| formula | symmetry | system | functional | remark | result | experiment |
|---|---|---|---|---|---|---|
| Cd1 Hg1 Te2 | Pmc2_1 | - | HSE | - | calculated smallest direct gap 0.721 eV | - |
| Ag5 W1 | R32 | - | MACE-MPA-0 (machine-learned potential) | - | formation energy 0.57 eV per atom | - |
| Fe1 Ni3 | I4/mmm | on the lattice of FePd3 | HSE | - | calculated band gap 0.00 eV | - |
| As1 Ba1 O6 Sb1 | P312 | at 16 GPa | HSE | - | lowest optical phonon at the zone centre (negative if imaginary) 119.0 cm⁻¹ | - |
| As3 B2 In4 Sb3 | P3m1 | - | DFT-LDA | - | calculated band gap 0.00 eV | - |
| Co1 Cu1 Ta10 | C2/m | - | HSE | - | calculated band gap 0.00 eV | - |
| Mg5 P4 Sr1 | P-3m1 | - | PET-OMat-S+D3(BJ) (machine-learned potential) | - | lowest optical phonon at the zone centre (negative if imaginary) 89.44 cm⁻¹; mean lattice thermal conductivity at 300 K 2.829 W/(m K); lattice thermal conductivity across the c axis at 300 K 2.956 W/(m K); lattice thermal conductivity along the c axis at 300 K 2.575 W/(m K); mean lattice thermal conductivity at 300 K with a single isotope of each element 2.855 W/(m K) | - |
| Cu2 Ge1 S2 Te1 | Imm2 | -1% uniaxial strain along [010] | r²SCAN | - | volume 20.8 Å³ per atom | - |
| LaAg2Al2 | I4/mmm | at 3 GPa | PET-OMAD-S (machine-learned potential) | doubtful: it relaxed to a cell whose proportions differ from the given one's by over 8% | volume 19.9 Å³ per atom | - |
| Ti2HfIn | Cmmm | - | r²SCAN | - | density of states within about 0.4 eV of the Fermi level 1.068 states/eV per atom; highest zone-centre vibration of the computed cell 249.9 cm⁻¹ | - |
| MgLu2GeO6 | R3 | -1.2% biaxial strain in the (0001) plane | HSE | - | calculated smallest direct gap 6.353 eV | - |
| post-perovskite MgGeO3 | Cmcm | +2% biaxial strain in the (010) plane, other dimensions held | GGA-PBEsol | - | lowest optical phonon at the zone centre (negative if imaginary) 91.16 cm⁻¹; mean electronic relative permittivity 4.151; long-wavelength refractive index (mean over directions) 2.037 | unstrained MgGeO3 (phase not stated): refractive index 1.759 (at 589 nm, greatest principal value) |
| Sc2Se3 | Immm | - | HSE | - | calculated smallest direct gap 2.187 eV | Sc2Se3 (Fddd): band gap 2.13 eV |
| Ta5NbN10 | Amm2 | - | HSE | doubtful | hole mass (harmonic mean over directions) 0.542 m_e | - |
| In2Ga4As3Sb3 | P3m1 | - | r2SCANh | - | volume 27.4 Å³ per atom | - |
| Sn3Ge2 | R3m | - | GFN1-xTB (tight binding) | - | volume 29.5 Å³ per atom | - |
| Ag1 S4 Sn2 Y1 | P2/m | - | GGA-PBEsol | - | formation energy -0.85 eV per atom | - |
| PdCu2In | P4/mmm | - | DFT-LDA | - | formation energy -0.21 eV per atom | - |
| Ca1 Ni4 O2 S6 | R-3m | - | GGA-PBEsol | - | density of states within about 0.4 eV of the Fermi level 0.566 states/eV per atom; spin polarisation near the Fermi level 12.17 %; shear modulus (Hill average) 21.76 GPa; Young's modulus (Hill average) 57.58 GPa; elastic constant C11 124.1 GPa; elastic constant C12 41.42 GPa | - |
| YPd2Ge2 | I4/mmm | - | PET-OMat-S (machine-learned potential) | - | volume 18.6 Å³ per atom | - |
| C2 Eu1 | I4/mmm | +3% biaxial strain in the (001) plane | PET-OMat-S (machine-learned potential) | - | energy relative to the unstrained cell 13.13 meV/atom; mean in-plane stress, positive in tension 3.868 GPa | - |
| PtZn3 | P63/mmc | - | optB86b-vdW | - | density of states within about 0.2 eV of the Fermi level 0.309 states/eV per atom | - |
| cubic KTaO3 | - | +1.5% biaxial strain in the (110) plane, other dimensions held | HSE | - | calculated smallest direct gap 4.016 eV | unstrained KTaO3 (Pm-3m): smallest direct gap 4.15 eV (295 K, spectroscopic ellipsometry) |
| AgCd2InS4 | I-42m | -1.5% biaxial strain in the (001) plane | r²SCAN | without LO-TO splitting | highest zone-center phonon frequency 317 cm⁻¹ | - |
| F4 N2 Ta1 | P-1 | -1.5% uniaxial strain along [001] | rVV10 | doubtful: a label or description may not fit the structure that was computed | energy relative to the unstrained cell -0.020 meV/atom; uniaxial stress, positive in tension -0.186 GPa | - |
| Al6 As1 Sb1 Te4 | C2/m | - | r²SCAN | - | longitudinal speed of sound in a polycrystal 4.559 km/s; transverse speed of sound in a polycrystal 2.549 km/s; elastic Debye temperature 295.1 K | - |
| Pt1 Y3 Zn2 | P4/mmm | - | r²SCAN | - | formation energy -0.72 eV per atom | - |
| Cu1 Hg1 Na1 S4 Si1 | I-4 | - | GGA-PBEsol | - | lowest optical phonon at the zone centre (negative if imaginary) 43.42 cm⁻¹ | - |
| Cl1 F1 K1 | I4/mmm | - | HSE | - | highest zone-centre vibration of the computed cell 495.8 cm⁻¹ | - |
| anti-rutile Ti2N | - | -1% biaxial strain in the (110) plane | GGA-PBEsol | without LO-TO splitting | highest zone-center phonon frequency 681 cm⁻¹ | - |
| pyrite-type TiO2 | - | - | HSE | - | calculated band gap 2.93 eV | TiO2 (TiO2(B)): band gap 3.0 eV (n-type) |
| Mg1 O4 Sc2 | R3m | - | HSE06+BSE | - | binding energy of the lowest direct exciton 0.814 eV; energy of the lowest bright exciton 5.126 eV; refractive index at 589 nm with excitons 1.949 | - |